DFT results

We ran r2SCAN on Fe5Pt4Pd (P4/mmm) (remark: without LO-TO splitting) and found that its highest-frequency Γ mode without LO–TO splitting is 259 1/cm.

When a neutral Se vacancy (site 1 of 3) in SnGe6Se3Te4 (Cm) (42-atom simulation cell, with respect to the elemental phases) is calculated with OFR2 (remark: doubtful: it includes the strain energy of another functional's geometry), the ΔE_f is 2.86 eV.

When Sc3GaN4 (P-43m) is calculated with LDA (VWN) (remark: doubtful: it includes the strain energy of another functional's geometry), the mixing enthalpy with respect to F-43m ScN and F-43m GaN is 69.83 meV per atom.

We ran PBEsol on Y2GeMoO8 (I-4) and found that its mean high-frequency relative permittivity is 4.830 and its long-wavelength index of refraction (isotropic average) is 2.198.

We ran HSE06 on the (001) surface of V3B3C (Cmcm) (4.4 Å film) (remark: doubtful: it includes the strain energy of another functional's geometry) and found that its surface energy is 3.77 J/m^2.

When the (100) surface of LaGa3Al (I4mm) (film 9.0 angstroms in thickness) is calculated with PBEsol, the surface energy is 0.77 J/m^2.

When the (100) surface of AuAg5Zn6 (C2/m) (film 13.5 angstroms in thickness) is calculated with r2SCAN, the density of states N(E) averaged over approximately E_F ± 0.2 eV is 0.286 states/eV per atom.

When the (010) surface of Mn2Co3Si (Cmmm) (6.0 Å film) is calculated with HISS, the magnetization M is 2.06 μB/atom.

We ran HSE06 on a neutral H vacancy (5-fold site) in GdH3 (P-3c1) (24-atom cell, Gd-rich) (remark: doubtful: it includes the strain energy of another functional's geometry) and found that its ΔE_f is -0.05 eV.

We ran HSE06 on the (010) surface of Cd4ZnTe5 (Cm) (9.0 Å film) and found that its surface energy is 0.23 J/m^2.

We ran AM05 on Pb replacing Cu in stannite Cu2HgSiTe4 (substitution level 1/10) (remark: doubtful: it includes the strain energy of another functional's geometry) and found that its ΔE_sub is 1.11 eV.

We ran HSE06 on neutral interstitial H in ZnAs2 (I4122) (24 atoms/cell) and found that its theoretical largest energy gap near the Fermi level is 0.947 eV and its theoretical E_LUMO − E_HOMO is 0.000 eV. In experiments on undoped ZnAs2 (monoclinic, P21/c), the band gap is 1.05 eV (exciton optical spectroscopy).

When Y4HfZrAs5P (Cm) is calculated with LDA (remark: doubtful: it includes the strain energy of another functional's geometry), the mixing enthalpy with respect to Cm Y4Hf2As5P and Cm Y4Zr2As5P is -0.244 meV per atom.

When Nb2Cu (I4/mcm) is calculated with HSE06, the density of states N(E) averaged over approximately E_F ± 0.2 eV is 0.631 states/eV per atom.

When Na replacing K in CsKMgPb (Ama2) (substitution level 1/8) is calculated with r2SCAN, the cell length a is 6.759 angstrom, the b-axis lattice constant is 9.112 angstrom, the c-axis lattice parameter is 11.61 angstrom, the average bond length at the dopant site (15 nearest neighbors) is 4.223 angstrom and the atomic volume change ΔΩ/Ω_0 is -0.729 %.

We ran HSE06 on Cd5ZnS3Te3 (Cm) and found that its theoretical largest energy gap near the Fermi level is 1.497 eV and its theoretical E_LUMO − E_HOMO is 1.497 eV.

We ran HSE06 on the (100) surface of Sc2ZrIn (I4/mmm) (film 10.9 angstroms in thickness) and found that its theoretical band gap is 0.00 eV.

We ran SCAN0 on Y2Ga4ScAlN8 (Amm2) and found that its E_onset (α = 10 μm⁻¹) is 4.823 eV, its optical reflectivity at a wavelength of 589 nm is 15.60 %, its RI at 589 nm is 2.306, its imaginary part of the refractive index at 589 nm is 0.000, its RI at 193 nm is 3.342 and its imaginary part of the refractive index at 193 nm is 1.038.

We ran SOGGA on Sc substituting for In (site 1 of 2) in In3Te4 (R-3m) (8.33% Sc) and found that its density of states N(E) averaged over approximately E_F ± 0.4 eV is 0.302 states/eV per atom.

When SrSbS2I (P21/m) is calculated with HISS, the theoretical band gap is 2.75 eV.

We ran r²SCAN+D3(BJ)-ATM on Ge replacing As in Ag2VAsO6 (P-1) (substitution level 1/4) and found that its net spin magnetization integrated over the cell is 1 μB and its largest single-site spin moment (m_max) is 0.160 μB.

We ran r2SCAN on Hf5Se4 (I4/m) and found that its E_f is -1.06 eV/atom.

We ran PBEsol on a neutral P vacancy (site 4 of 8) in GaAl7P8 (P3m1) (64-atom cell, from the pure elements) and found that its ΔE_f is 3.91 eV.

When HfS3 (P21/m) is calculated with GLLB-SC, the CBM effective mass is 0.67 m_0.